| formula | symmetry | system | functional | remark | result | experiment |
|---|---|---|---|---|---|---|
| H1 O3 P1 Sn1 | Cc | - | r2SCAN and r2SCAN+rVV10 | signs depend on the cell's orientation | ionic Pockels tensor component r53^ion 2.47 pm/V; ionic Pockels tensor component r33^ion 3.10 pm/V; ionic Pockels tensor component r51^ion 1.96 pm/V; ionic Pockels tensor component r31^ion 1.74 pm/V; ionic Pockels tensor component r11^ion 2.57 pm/V; ionic Pockels tensor component r13^ion 1.35 pm/V | - |
| Fe1 Pt4 | I4/m | - | PBEsol | - | plasma frequency of the majority-spin carriers 2.5 eV; majority-spin density of states at the Fermi level 0.58 per eV per atom; e–ph coupling parameter λ_maj of majority-spin electrons 0.32; transport e-ph coupling strength of majority-spin electrons 0.36; minority-spin plasma energy 3.0 eV; N(EF) for minority spin 0.78 per eV per atom | - |
| Mg3RhAu2In3 | P-62m | - | PBEsol with spin–orbit coupling | - | (1/ρ)(dρ/dT) at room temperature 0.35 % per K; electrical resistivity at 77 K 3.6 μΩ cm; 8 nm wire resistivity at room temperature along the best of three axes 30 μΩ cm; electronic mean free path λ at room temperature weighted by contribution to the current 11 nm; τ_Drude (300 K) 11 fs; electronic thermal conductivity κe at room temperature estimated using the Wiedemann-Franz law 41 W/m-K | - |
| Cl3 O6 Pr3 U1 | P6_3/m | - | r2SCAN | - | lattice vibrational free energy at 50 K 48 meV/atom; lattice vibrational free energy at 100 K 45 meV/atom; lattice vibrational free energy at 200 K 31 meV/atom; lattice vibrational free energy at 298 K 8 meV/atom; lattice vibrational free energy at 600 K -103 meV/atom; lattice vibrational free energy at 1000 K -307 meV/atom | - |
| Cl12 Co1 Sc7 | R-3 | - | HSE06 with spin–orbit coupling | The electrons are so heavy that they may hop rather than move in bands, which the calculation assumes | intrinsic carrier concentration at 600 K 4.1e+18 per cm³; intrinsic carrier concentration at 900 K 5.1e+19 per cm³ | - |
| Ba1 O4 Tm2 | Pnma | - | r2SCAN | 4f levels left out | distance to the convex hull 0.0 meV/atom; density 8.58 g cm⁻³ | - |
| Cs2 Ge2 Hg3 S8 | P-1 | - | r2SCAN+rVV10 | - | lattice vibrational free energy at 50 K 30 meV/atom; lattice vibrational free energy at 100 K 23 meV/atom; lattice vibrational free energy at 200 K -3 meV/atom; lattice vibrational free energy at 298 K -39 meV/atom; lattice vibrational free energy at 600 K -192 meV/atom; lattice vibrational free energy at 1000 K -453 meV/atom | - |
| Ag3 Hg2 In3 Te8 | P-4 | holes | r2SCAN with spin–orbit coupling | The undoped crystal's own electrons and holes change the coefficient by 10 μV/K or more up to 10¹⁸ per cm³ at 300 K, up to 10¹⁹ at 600 K and up to 10¹⁹ at 900 K, and the second set's often at heavier doping and lower temperature too. Those values, of which some even have their sign reversed, hang on the gap, and on giving electrons and holes the same relaxation time. r2SCAN usually makes a gap too narrow. HSE06 gives these bands a gap of 0.48 eV | Seebeck coefficient S at T = 600 K and doping concentration 1e+18 cm⁻³ -61 μV/K; Seebeck coefficient S at T = 600 K and doping concentration 1e+19 cm⁻³ 241 μV/K; Seebeck coefficient S at T = 600 K and doping concentration 1e+20 cm⁻³ 165 μV/K; Seebeck coefficient S at T = 600 K and doping concentration 1e+21 cm⁻³ 57 μV/K | - |
| Mo1 Ni1 P2 | P6_3/mmc | - | r2SCAN | - | mean onsite force constant of the molybdenum atoms 297 N/m; mean onsite force constant of the nickel atoms 143 N/m; mean onsite force constant of the phosphorus atoms 214 N/m | - |
| Pt3 Rb2 S4 | Fmmm | - | r2SCAN+rVV10 | - | lattice vibrational free energy at 50 K 31 meV/atom; lattice vibrational free energy at 100 K 25 meV/atom; lattice vibrational free energy at 200 K 2 meV/atom; lattice vibrational free energy at 298 K -31 meV/atom; lattice vibrational free energy at 600 K -176 meV/atom; lattice vibrational free energy at 1000 K -427 meV/atom | - |
| Al1 O3 Sc1 | P2_1/m | - | r2SCAN | - | NN Al–O separation 1.76 Å; NN Sc–O separation 2.04 Å | - |
| Al4SiC4 | P63mc | electrons | r2SCAN with spin–orbit coupling | - | Seebeck coefficient S at room temperature and doping concentration 1e+18 cm⁻³ -459 μV/K; Seebeck coefficient S at room temperature and doping concentration 1e+19 cm⁻³ -265 μV/K; Seebeck coefficient S at room temperature and doping concentration 1e+20 cm⁻³ -102 μV/K; Seebeck coefficient S at room temperature and doping concentration 1e+21 cm⁻³ -26 μV/K | - |
| Hg3 S1 Se2 | Cc | - | r2SCAN+rVV10 | may be too low, without LO-TO splitting | highest phonon frequency ω_max 267 cm-1 | - |
| O3 Te1 | Pnna | - | r2SCAN | - | average phonon frequency of the Te atoms 251 cm-1; average phonon frequency of the O atoms 476 cm-1 | - |
| anorthite (CaAl2Si2O8) | P-1 | - | r2SCAN | - | volume per atom 13 Å3/atom | volume = 12.85 Å³/atom (diffraction) |
| ZnSiO3 | Ibam | holes | r2SCAN with spin–orbit coupling | The holes are so heavy that they may hop rather than move in bands, which the calculation assumes | Seebeck coefficient S at T = 900 K and doping concentration 1e+18 cm⁻³ 912 μV/K; Seebeck coefficient S at T = 900 K and doping concentration 1e+19 cm⁻³ 714 μV/K; Seebeck coefficient S at T = 900 K and doping concentration 1e+20 cm⁻³ 516 μV/K; Seebeck coefficient S at T = 900 K and doping concentration 1e+21 cm⁻³ 319 μV/K | - |
| Hg2NpO4 | P-1 | at 300 K | r2SCAN+rVV10 | - | cutoff frequency for 50% of the phonon heat transport 49 cm-1; cutoff frequency for 90% of the phonon heat transport 286 cm-1 | - |
| Rb2HPO4·2H2O | P21/c | - | r2SCAN | - | vibrational frequency with the highest IR intensity 2590 cm-1; integrated molar absorption coefficient of the strongest IR band 2787 km/mol; total infrared intensity 14649 km/mol; highest infrared-active longitudinal optical mode frequency 3409 cm-1 | - |
| Hg1 Mg2 Te3 | Cc | - | r2SCAN and r2SCAN+rVV10 | - | largest linear electro-optic coefficient 9.71 pm/V; maximum electro-optic figure of merit n³r 169 pm/V; max. EO figure of merit n³r/εr (εr parallel to the field) 15.3 pm/V | - |
| Cs2 F6 Pt1 | P-3m1 | at 300 K | r2SCAN | - | median mean free path of heat-carrying phonons 6.6 nm; median speed of heat-carrying phonons 1.3 km s⁻¹; median heat-carrier lifetime 4.5 ps | - |
| S1 Se1 W1 | P-3m1 | holes | r2SCAN with spin–orbit coupling | The undoped crystal's own electrons and holes change the coefficient by 10 μV/K or more up to 10¹⁸ per cm³ at 600 K and up to 10¹⁹ at 900 K, and the second set's often at heavier doping and lower temperature too. Those values hang on the gap, and on giving electrons and holes the same relaxation time. r2SCAN usually makes a gap too narrow. HSE06 gives these bands a gap of 0.96 eV | Seebeck coefficient S at T = 600 K and doping concentration 1e+18 cm⁻³ 558 μV/K; Seebeck coefficient S at T = 600 K and doping concentration 1e+19 cm⁻³ 377 μV/K; Seebeck coefficient S at T = 600 K and doping concentration 1e+20 cm⁻³ 189 μV/K; Seebeck coefficient S at T = 600 K and doping concentration 1e+21 cm⁻³ 59 μV/K | - |
| Cd2 Hg1 Se3 | Cc | - | r2SCAN+rVV10 | - | volume per atom 29 Å3/atom | - |
| Au1 In1 Ti1 | F-43m | - | r2SCAN | signs depend on the cell's orientation | Pockels tensor component r41 (electronic part) -0.07 pm/V | - |
| Ac1 Cl1 O1 | P4/nmm | at 600 K | r2SCAN | - | κL,a 3.4 W/m-K; LTC along the b-axis 3.4 W/m-K; c-axis phonon thermal conductivity kph 1.1 W/m-K | - |
| Li8 O6 Sn1 | R-3 | electrons | r2SCAN with spin–orbit coupling | - | Seebeck coefficient S at T = 600 K and doping concentration 1e+18 cm⁻³ -524 μV/K; Seebeck coefficient S at T = 600 K and doping concentration 1e+19 cm⁻³ -328 μV/K; Seebeck coefficient S at T = 600 K and doping concentration 1e+20 cm⁻³ -148 μV/K; Seebeck coefficient S at T = 600 K and doping concentration 1e+21 cm⁻³ -41 μV/K | - |
| ordered AlSb0.5As0.5 | P-4m2 | - | r2SCAN+rVV10 | - | highest phonon frequency ω_max 378 cm-1; mean vibrational frequency 218 cm-1; Debye temperature from the first moment of the phonon density of states 418 K; width of the largest phonon bandgap 108 cm-1; zero-point vibrational energy (ZPVE) 40.5 meV/atom; mass-specific isochoric heat capacity at 298 K 0.356 J/g·K | - |
| Ge1 O6 Ta2 | Cc | - | r2SCAN | signs depend on the cell's orientation | Pockels tensor component r53 (electronic part) 0.40 pm/V; Pockels tensor component r13 (electronic part) 0.34 pm/V; Pockels tensor component r33 (electronic part) 0.46 pm/V; Pockels tensor component r11 (electronic part) 0.33 pm/V; Pockels tensor component r51 (electronic part) 0.35 pm/V; Pockels tensor component r31 (electronic part) 0.40 pm/V | - |
| K3 Nb1 S4 | Pnma | - | r2SCAN+rVV10 | - | K a-axis RMS displacement at 298 K 0.157 Å; rms displacement of K along the b axis at 298 K 0.195 Å; rms vibrational amplitude of potassium in the c direction at 298 K 0.164 Å; Nb a-axis RMS displacement at 298 K 0.113 Å; rms displacement of Nb along the b axis at 298 K 0.133 Å; rms vibrational amplitude of niobium in the c direction at 298 K 0.115 Å | - |
| In2CrVO6 | R3 | at 300 K | r2SCAN+U | - | median mean free path of heat-carrying phonons 76 nm; median speed of heat-carrying phonons 3.3 km s⁻¹; median heat-carrier lifetime 18 ps | - |
| ordered GeSe0.5S0.5 | R3m | electrons | r2SCAN with spin–orbit coupling | The undoped crystal's own electrons and holes change the coefficient by 10 μV/K or more up to 10¹⁹ per cm³ at 600 K and up to 10¹⁹ at 900 K, and the second set's often at heavier doping and lower temperature too. Those values hang on the gap, and on giving electrons and holes the same relaxation time. r2SCAN usually makes a gap too narrow. HSE06 gives these bands a gap of 0.64 eV | Seebeck coefficient S at T = 600 K and doping concentration 1e+18 cm⁻³ -199 μV/K; Seebeck coefficient S at T = 600 K and doping concentration 1e+19 cm⁻³ -386 μV/K; Seebeck coefficient S at T = 600 K and doping concentration 1e+20 cm⁻³ -225 μV/K; Seebeck coefficient S at T = 600 K and doping concentration 1e+21 cm⁻³ -76 μV/K | - |
| Ge1 K1 S4 Tb1 | P2_1 | - | r2SCAN+rVV10 | - | mean onsite force constant of the potassium atoms 25 N/m; mean onsite force constant of the terbium atoms 125 N/m; mean onsite force constant of the germanium atoms 287 N/m; mean onsite force constant of the sulfur atoms 130 N/m | - |
| Al1 Ga1 Mg1 Te4 | I-4 | - | r2SCAN+rVV10 | - | rms vibrational amplitude of tellurium in the c direction at 298 K 0.118 Å; rms vibrational amplitude of tellurium in a direction perpendicular to c at 298 K 0.119 Å | - |